Calculated properties

Crystal & Space group & Case & Functional & Remark & Result & experiment \\
\hline
CaMnSi₂O₆ & R3̄ & - & HSE06 hybrid DFT & - & magnetic moment per atom 0.5 μB/atom & - \\
beta-Ga₂O₃ & C2/m & -1% [010] uniaxial strain & WC & - & average volume per atom 11 Å3/atom & unstrained Ga2O3 (C2/m): volume = 10.44 Å³/atom (273 K, diffraction) \\
Sr₂IrGaN & P4/mmm & - & GGA-PBEsol & - & bulk modulus B0 75 GPa & - \\
Ga3BP4 & P-4m2 & - & DSH & - & calculated band gap 1.5 eV & - \\
PtNO₂F₆ & Cmmm & under 6 GPa & optPBE-vdW & - & average volume per atom 11 Å3/atom & - \\
GeTe₂ & Pbcn & - & GGA-PBEsol & - & lowest optical-branch frequency at the BZ center (negative for an imaginary mode) 16.53 1/cm & - \\
NiLuZn & P6̄2m & - & GGA-PBEsol & - & average volume per atom 16 Å3/atom & - \\
RbO3Cl & P21/m & on the lattice of KO3Cl & GGA-PBEsol & - & calculated Eg (direct) 5.441 eV & - \\
WTa₂VC₃ & R3m & - & BEEF-vdW & - & calculated band gap 0.0 eV & - \\
SbPTeSe₂ & Cm & in the SbAsTeSe₂ lattice & r2SCAN+D3(BJ) & - & avg. NN distance rNN 2.545 Å; average distance from the P site to its first coordination shell 2.365 Å & - \\
SrCaGe₂Se₄ & P2/m & +2.4% biaxial strain parallel to (001), zero out-of-plane strain & PET-OMat-S (machine-learned potential) & - & E_strain 9.877 meV/atom; average in-plane stress (σxx + σyy)/2 (tensile > 0) 2.394 GPa & - \\
fcc Al & - & - & HSE06 hybrid DFT & - & calculated band gap 0.0 eV & band gap = 0 eV (a metal, no gap) \\
RuIrGeSi & P4mm & - & r2SCAN+SOC & - & average volume per atom 13 Å3/atom & - \\
CsBeCl₃ & C2/m & - & r2SCAN meta-GGA & doubtful: two programs disagree under PBEsol & length of lattice vector a 11.34 Å & - \\
ZrTi2Se3H3I3 & Cm & - & r2SCAN+D3(BJ) & - & average volume per atom 19 Å3/atom & - \\
Al3Si & Pm-3m & - & r2SCAN meta-GGA & - & electron-phonon coupling parameter 0.755; electronic MFP λe (T = 300 K) 11.35 nm & - \\
AlBN₂ & R3m & +1.6% [0001] uniaxial strain & CHGNet 0.3.0 (machine-learned potential) & - & average volume per atom 8 Å3/atom & - \\
C15 NbCo₂ & Fd3̄m & +1% [111] uniaxial strain & SevenNet-0 (machine-learned potential) & - & E_strain 0.635 meV/atom; σ_uniaxial (tensile > 0) 1.581 GPa & - \\
Cu₂IrMg & P4/mmm & - & HSE06 hybrid DFT & without LO-TO splitting & highest Γ-point phonon frequency 316 1/cm & - \\
InS & Pnnm & +0.5% biaxial strain in the (100) plane & GGA-PBEsol & - & E_strain 0.221 meV/atom; average in-plane stress (σxx + σyy)/2 (tensile > 0) 0.309 GPa & - \\
Mg2CdZnTe4 & P-4m2 & - & GGA-PBEsol & - & calculated Eg (direct) 1.449 eV & - \\
TiGeO₄ & Cmmm & +1.5% [001] uniaxial strain, lateral dimensions fixed & GLLB-SC & - & calculated band gap 3.1 eV & - \\
C2F6S & P21/m & - & r2SCAN+D3(BJ) & - & length of lattice vector a 5.637 Å; length of lattice vector b 7.197 Å; unit cell dimension c 6.167 Å; crystallographic density Dx 2.326 g/cm3; avg. NN distance rNN 1.441 Å; lattice parameter β (conventional cell) 103.9 degrees & - \\
BaSr₂Tl₄O₉ & R32 & - & HLE17 & doubtful & directionally averaged hole effective mass (harmonic mean) 1.768 m_0 & - \\
Cd2SeTe & R3m & - & PBEsol on HSE06 bands with spin–orbit coupling & - & electron mobility (directional average, 300 K) 911.3 cm2/V·s; in-plane (basal) electron mobility at 300 K 894.4 cm2/V·s; electron mobility along the c axis at 300 K 945.3 cm2/V·s; directionally averaged hole mobility at 300 K 117.0 cm2/V·s; μh,ab (300 K) 161.5 cm2/V·s; out-of-plane (c-axis) hole mobility at 300 K 27.99 cm2/V·s & - \\
Hf₃Au₂ & I4/mmm & - & WC & - & electronic density of states near the Fermi level (within about 0.2 eV) 1.003 states/eV per atom & - \\
TaMoPt₂Al₄ & Pmmm & - & GGA-PBEsol & - & lowest optical-branch frequency at the BZ center (negative for an imaginary mode) 76.41 1/cm & - \\
SiGe4 & R3m & - & AM05 & - & calculated Eg (direct) 0.484 eV & Si0.2Ge0.8 (hexagonal (lonsdaleite, 2H) random alloy, P63/mmc): band gap = 0.57 eV (nanostructure, 4 K, photoluminescence) \\
CaGa₂S₂Te₂ & C2 & - & AK13 & - & me* 0.85 m_0 & - \\
InAl₃P₂SbAs & Amm2 & under 3 GPa & PET-MAD-S 1.6 (machine-learned potential) & without LO-TO splitting & highest Γ-point phonon frequency 413 1/cm & - \\
RbInC₂O₆ & R3̄ & - & r2SCAN+D3(BJ) & - & lowest optical-branch frequency at the BZ center (negative for an imaginary mode) 75.89 1/cm; ⟨ε∞⟩ 2.601; n∞ (orientational average) 1.613; ne − no -0.202 & - \\
SrCaMgAsSb & Cmc2₁ & - & DFT-LDA & - & directionally averaged hole effective mass (harmonic mean) 0.340 m_0 & - \\